Task: estimate the PBEsol result for monoclinic ordered Ge0.5Si0.5O2 (P21/c, no. 14).
Answer: average volume per atom 9 A^3/atom

Task: estimate the PET-OMat-S+D3(BJ) (machine-learned potential) result for rhombohedral BiSbSeTe2 (R3m, no. 160).
Answer: average volume per atom 31 A^3/atom

Task: estimate the PBEsol result for monoclinic LaY3Sc4O12 (Pm, no. 6).
Answer: average volume per atom 12 A^3/atom

Task: estimate the PBEsol result for HfSnO4 (I41/amd).
Answer: average volume per atom 13 A^3/atom

Q: What does r2SCAN give for trigonal Al6As2PSb3 (P31m, no. 157)?
A: The average volume per atom is 26 A^3/atom.

Task: estimate the AM05 result for hexagonal Ca3Ag3AsP2 (P-62m, no. 189).
Answer: average volume per atom 20 A^3/atom

Task: estimate the MACE-MPA-0 (machine-learned potential) result for LuScPCl (R3m) (remark: doubtful: it relaxed to a cell whose proportions differ from the given one's by over 8%).
Answer: average volume per atom 21 A^3/atom

Task: estimate the SevenNet-0 (machine-learned potential) result for hexagonal ordered Ta0.5Nb0.5N (P-6m2, no. 187).
Answer: average volume per atom 11 A^3/atom

Task: estimate the PBEsol result for BiPO4 (Cmcm).
Answer: average volume per atom 13 A^3/atom
In experiments on BiPO4 (P21/m), the volume is 13.44 Å³/atom (diffraction).

Q: What does PBEsol give for ScAl3N4 (P3m1)?
A: The average volume per atom is 11 A^3/atom.

Task: estimate the PBEsol result for tetragonal CuAuSn (I4/mmm, no. 139).
Answer: average volume per atom 18 A^3/atom

Task: estimate the SevenNet-l3i5+D3(BJ) (machine-learned potential) result for CuAlNCl (P3m1).
Answer: average volume per atom 14 A^3/atom

Q: What does PBE give for trigonal CoNi2Si6 (P-3m1, no. 164)?
A: The average volume per atom is 13 A^3/atom.

Task: estimate the SevenNet-0+D3(BJ) (machine-learned potential) result for cubic ZrNF (F-43m, no. 216).
Answer: average volume per atom 12 A^3/atom

Q: What does PBE give for zinc blende CdSe (F-43m, no. 216)?
A: The average volume per atom is 30 A^3/atom.
As measured, CdSe (P63mc) has a volume of 28.05 Å³/atom (diffraction).

Task: estimate the PBEsol result for monoclinic Cd12Se9Te2S (Cm, no. 8).
Answer: average volume per atom 29 A^3/atom

Q: What does PBEsol give for rhombohedral SnGeSTe (R3m, no. 160)?
A: The average volume per atom is 25 A^3/atom.

Task: estimate the PBEsol result for orthorhombic Na2Mg2SbAs (Pmma, no. 51).
Answer: average volume per atom 25 A^3/atom

Q: What does PBE+D3(BJ) give for 2H-SnS2 (P-3m1)?
A: The average volume per atom is 22 A^3/atom.

Task: estimate the PET-OMat-S (machine-learned potential) result for monoclinic MoRuNi (C2/m, no. 12).
Answer: average volume per atom 14 A^3/atom

Q: What does r2SCAN give for rhombohedral Sn4GeSeTe4 (R3m, no. 160)?
A: The average volume per atom is 31 A^3/atom.

Task: estimate the rev-vdW-DF2 result for rhombohedral GeSb2Se2Te2 (R3m, no. 160).
Answer: average volume per atom 28 A^3/atom

Q: What does SevenNet-0 (machine-learned potential) give for spinel Mn2TiO4 (Fd-3m, no. 227) (remark: not the ground state)?
A: The average volume per atom is 12 A^3/atom.
When it is measured, the volume is 11.67 Å³/atom (diffraction).

Task: estimate the MACE-MPA-0 (machine-learned potential) result for trigonal Ru2Co2Pt3Ge2Si2 (P3m1, no. 156).
Answer: average volume per atom 15 A^3/atom

Task: estimate the PET-OMAD-S (machine-learned potential) result for zinc-blende GaAs (F-43m).
Answer: average volume per atom 23 A^3/atom
When GaAs (F-43m) is measured, the volume is 22.59 Å³/atom (diffraction).

Q: What does PBEsol give for monoclinic PdTe2 (C2/m, no. 12)?
A: The average volume per atom is 24 A^3/atom.
As measured, PdTe2 (P-3m1) has a volume of 23.90 Å³/atom (113 K, diffraction).

Task: estimate the LDA result for rhombohedral MoSeTe (R3m, no. 160).
Answer: average volume per atom 22 A^3/atom

Task: estimate the PBEsol result for YScInN3 (I4mm).
Answer: average volume per atom 13 A^3/atom

Task: estimate the PBE result for Mg2ZnO3 (Immm).
Answer: average volume per atom 10 A^3/atom

Task: estimate the SCAN result for A15 Nb3Sn (Pm-3n, no. 223).
Answer: average volume per atom 18 A^3/atom
As measured, it has a volume of 18.64 Å³/atom (diffraction).

Task: estimate the PET-OMAD-S+D3(BJ) (machine-learned potential) result for rhombohedral GaS (R-3m, no. 166).
Answer: average volume per atom 20 A^3/atom
In the lab, GaS (P63/mmc) shows a volume of 21.57 Å³/atom (diffraction).

Task: estimate the r2SCAN result for orthorhombic K2SiO3 (Cmcm, no. 63).
Answer: average volume per atom 14 A^3/atom
Experimentally, K2SiO3 (P21/c) has a volume of 16.80 Å³/atom (diffraction).